crystal	space group	case	measured	theory	remark	result
ZnSeO₃	Pbca, #61	-	volume 13.40 Å³/atom (diffraction)	optB88-vdW	-	average volume per atom 13.6 Å³ per atom
Ba₃NiSb₂O₉	P6₃mc, #186	-	-	HSEsol	-	E_form -2.22 eV/atom
RbPb₂Cl₅	P2₁/c, #14	-	-	r²SCAN	-	lattice parameter a 9.016 angstrom; b lattice parameter 8.065 angstrom; c lattice constant 12.620 angstrom; β 90.17 deg
θ-Fe₄Al₁₃	-	-	-	r²SCAN	-	energy of cohesion 4.07 eV/atom
KPb2Cl5	P21/c	-	-	GGA-PBE	it relaxed far from the starting structure	elastic modulus C33 35.0 GPa; elastic modulus C44 10.2 GPa; elastic modulus C66 10.6 GPa
rhombohedral perovskite CsGeI₃	-	-	a = 8.358, c = 10.61 Å (293 K, diffraction)	optB86b-vdW	-	lattice parameter a 8.334 angstrom; c lattice constant 10.442 angstrom
ThOS	P4/nmm, #129	single point on the r2SCAN geometry	band gap 2.22 eV (single crystal, single-crystal optical absorption)	G0W0@r2SCAN	-	theoretical smallest direct band-gap energy E_g,dir 2.62 eV
kyawthuite (BiSbO₄)	C2/c, #15	-	highest zone-centre phonon 783 cm⁻¹ (powder, Raman)	optB86b-vdW	without LO-TO splitting	highest optical phonon frequency at Γ 717 cm^-1